{"formula": "Sr₄V₂O₄(Se₂O₅)(SeO₃)₄", "sg": "Fdd2, #43", "xc": "AM05", "mean atomic volume [Å³ per atom]": 15.6, "experiment": "volume 14.90 Å³/atom (296 K, diffraction)"}
{"formula": "perovskite RbMnF₃", "sg": "Pm3̄m, #221", "xc": "HSE06+D3", "mean atomic volume [Å³ per atom]": 15.0}
{"formula": "HgCl", "sg": "I4/mmm, #139", "xc": "LDA", "mean atomic volume [Å³ per atom]": 24.9, "experiment": "volume 27.35 Å³/atom (diffraction)"}
{"formula": "HfAg", "sg": "P4/nmm, #129", "xc": "B3LYP", "mean atomic volume [Å³ per atom]": 20.3}
{"formula": "half-Heusler HfCoSb", "sg": "F-43m", "xc": "HSE06", "mean atomic volume [Å³ per atom]": 18.1}
{"formula": "half-Heusler MnPtSn", "sg": "F4̄3m, #216", "xc": "vdW-DF2", "mean atomic volume [Å³ per atom]": 22.0, "experiment": "volume 20.48 Å³/atom (diffraction)"}
{"formula": "CsDyZnTe3", "sg": "Cmcm", "xc": "PBE0", "mean atomic volume [Å³ per atom]": 37.1, "experiment": "volume 35.46 Å³/atom (153 K, diffraction)"}
{"formula": "ZnCr2O4", "sg": "Fd-3m", "xc": "PBEsol, at 300 K with vibrations, on the crystal relaxed again in that", "mean atomic volume [Å³ per atom]": 10.2, "experiment": "volume 10.32 Å³/atom (298 K, diffraction)"}
{"formula": "Nb₃Ir", "sg": "Pm3̄n, #223", "xc": "r2SCAN+D4", "mean atomic volume [Å³ per atom]": 17.0, "experiment": "volume 16.89 Å³/atom (diffraction)"}
{"formula": "CrF₂", "sg": "P2₁/c, #14", "xc": "BLYP", "mean atomic volume [Å³ per atom]": 14.5, "experiment": "volume 12.96 Å³/atom (diffraction)"}
{"formula": "ICl", "sg": "P21/c", "xc": "RPBE", "remark": "it relaxed far from the starting structure", "mean atomic volume [Å³ per atom]": 61.4, "experiment": "volume 35.72 Å³/atom (diffraction)"}
{"formula": "Ca(OH)2", "sg": "P-3m1", "xc": "BEEF-vdW", "mean atomic volume [Å³ per atom]": 12.1, "experiment": "volume 10.96 Å³/atom (298 K, diffraction)"}
{"formula": "Ni₃Si", "sg": "Pm3̄m, #221", "xc": "revTPSS", "mean atomic volume [Å³ per atom]": 10.3}
{"formula": "A15 Nb₃Au", "xc": "optB86b-vdW", "mean atomic volume [Å³ per atom]": 17.6, "experiment": "volume 17.66 Å³/atom (diffraction)"}
{"formula": "malayaite (CaSnSiO₅)", "xc": "rev-vdW-DF2", "mean atomic volume [Å³ per atom]": 12.4, "experiment": "volume 12.16 Å³/atom (diffraction)"}
{"formula": "CoGa2O4", "sg": "Imma", "xc": "r2SCAN0", "mean atomic volume [Å³ per atom]": 10.0}